Simulation summary

1. hexagonal Ga3 Ge2 Ru1 Y3 in P-62m, #189: PET-OMAD-S (machine-learned potential) polycrystalline shear modulus in the Voigt-Reuss-Hill approximation 59.24 GPa, E_Hill 145.7 GPa, C11 144.3 GPa, C12 43.80 GPa, C13 67.12 GPa, C33 173.5 GPa
2. CaLaBi6 in P4/mmm: HSE12 DOS near E_F (about ±0.4 eV) 0.463 states/eV per atom
3. Sr1 Tl3, slab model of the (111) surface, ≈8 Å thick, Sr → Ca substitution at the outermost Sr sites: DFT (PBEsol) work function 3.55 eV
4. VCoSi in P63mc, (11-20) surface, 3.9 Å film: optB88-vdW DOS near E_F (about ±0.2 eV) 0.969 states/eV per atom
5. tetragonal Fe1 Ge1 Hf1 in P4/nmm, #129: MACE-MPA-0 (machine-learned potential) formation energy -0.53 eV per atom
6. cubic O6 Ru1 Sr2 Ti1 in Fm-3m, #225: r2SCAN+rVV10 degree of spin polarisation around E_F -98.35 %, max. atomic spin moment m_s 1.248 μ_B
7. tetragonal Os1 Si3 Th1 (100) surface in I4mm, #107, thickness t = 8.4 Å: DFT (PBEsol) work function 4.18 eV
8. titanium disulfide (TiS2), nanosheet: rev-vdW-DF2 (remark: doubtful) work function 5.89 eV
9. orthorhombic manganese tungstate (MnWO4) in Cmcm, #63: MS-PBEl (remark: not the ground state) max. atomic spin moment m_s 4.520 μ_B; vs observed: MnWO4 (P2/c): ordered moment = 4.6 μB (for Mn, at a low temperature, by neutron powder diffraction, on a polycrystal)
10. orthorhombic Ir5 Ta1 (010) surface in Cmmm, #65, thickness t = 11.6 Å: DFT (PBEsol) DOS near E_F (about ±0.2 eV) 0.905 states/eV per atom
11. cubic Ba1 Cd1 (110) surface in Pm-3m, #221, thickness t = 11.7 Å: hybrid DFT (HSE06) theoretical bandgap energy 0.00 eV
12. orthorhombic Fe6 Ge1 Mn3 Si2 in Immm, #71: PBEsol+DMFT largest screened d-shell local moment in the paramagnetic phase 2.717 μ_B, maximum equal-time d-shell moment 3.050 μ_B
13. tetragonal YNbO4 in I41/a, (101) surface, 4.7 Å film: HSE12s theoretical lowest direct band-gap energy E_dir 5.522 eV; vs observed: bulk YNbO4 (monoclinic fergusonite, C2/c): band gap = 4.55 eV (powder, UV-vis diffuse reflectance)
14. TiHf2NbO8 in P1, neutral Hf vacancy (site 1 of 2), 36-atom cell: DFT (PBEsol) DOS near E_F (about ±0.4 eV) 0.048 states/eV per atom, degree of spin polarisation around E_F -27.01 %, net μ_spin per cell 1 μ_B, max. atomic spin moment m_s 0.516 μ_B
15. tetragonal Sb1 Sr2 (100) surface in I4/mmm, #139, thickness t = 4.9 Å: hybrid DFT (HSE06) theoretical lowest direct band-gap energy E_dir 0.719 eV
16. cubic Cu4 In1 Pd1 in F-43m, #216, point defect Fe_Cu, 1/16 substitution: DFT (r2SCAN) DOS near E_F (about ±0.4 eV) 0.400 states/eV per atom, degree of spin polarisation around E_F -16.82 %, net μ_spin per cell 3.418 μ_B, max. atomic spin moment m_s 3.186 μ_B
17. wurtz-stannite AgCd2GaS4, point defect Ni_Ga, 1/4 substitution: r2SCAN+rVV10 net μ_spin per cell 3 μ_B, max. atomic spin moment m_s 1.552 μ_B
18. trigonal Al1 Co1 Fe7 Nb3 in P3m1, #156, neutral point defect Co_Fe (next to 6 Fe), pure-element reservoirs, 36-atom supercell: MACE-MPA-0 (machine-learned potential) (remark: not the ground state) formation energy -0.14 eV
19. hexagonal Ni1 Sn2 Y6 in P-62m, #189, neutral point defect Ni_Sn, simulation box of 27 atoms: BLYP (remark: doubtful) net μ_spin per cell 0.017 μ_B
20. tetragonal Ca1 N1 Rh1 in P4_2/mmc, #131: AM05 DOS near E_F (about ±0.4 eV) 0.428 states/eV per atom
21. rhombohedral Co2 Rh3 Ru3 in R-3m, #166: SevenNet-l3i5 (machine-learned potential) bulk elastic modulus 253 GPa
22. EuAgP in P63/mmc: hybrid DFT (HSE06) DOS near E_F (about ±0.4 eV) 0.042 states/eV per atom, degree of spin polarisation around E_F 91.26 %, max. atomic spin moment m_s 6.957 μ_B
23. IrCo6Ni in P-6m2, neutral Co vacancy (site 1 of 2), 24-atom cell: r2SCAN+rVV10 DOS near E_F (about ±0.4 eV) 0.816 states/eV per atom, degree of spin polarisation around E_F -58.75 %, net μ_spin per cell 35.72 μ_B, max. atomic spin moment m_s 2.014 μ_B
24. monoclinic Ba1 La1 O3 Sr1 in C2/c, #15: TM theoretical bandgap energy 0.00 eV